Cu2Au (No. 164), -3% [0001] uniaxial strain by MS2 → electronic density of states near the Fermi level (within about 0.2 eV) 0.287 states/eV per atom, average vF 10.55 10⁵ m/s, σ (uniaxial, tension positive) -5.536 GPa
PbPN3 (No. 38) by MACE-MPA-0 (machine-learned potential) (remark: without LO-TO splitting) → highest-frequency Γ mode without LO–TO splitting 954 cm-1
V2CoS2Se2 (No. 8), +0.5% isotropic strain within the (001) plane by PET-OMat-S (machine-learned potential) → strain energy 0.410 meV atom⁻¹, mean in-plane normal stress in the tension-positive convention 0.810 GPa
Pb2Si4C3Ge3 (No. 156), at 1.5 GPa by optB88-vdW → electronic density of states near the Fermi level (within about 0.4 eV) 0.194 states/eV per atom
ZnHgMg2O4 (No. 99) by GGA-PBE (remark: doubtful) → electronic density of states near the Fermi level (within about 0.2 eV) 0.034 states/eV per atom
α-NiS (P63/mmc) by AM05 → volume per atom 12.7 Å3/atom; vs lab value: volume = 13.71 Å³/atom (300 K, diffraction)
AgLiH2O2 (No. 28) by GGA-PBEsol (remark: doubtful) → hole effective mass (harmonic mean over directions) 1.373 m0
TaDySrBaO6 (No. 216) by SevenNet-0 (machine-learned potential) (remark: without LO-TO splitting) → highest-frequency Γ mode without LO–TO splitting 822 cm-1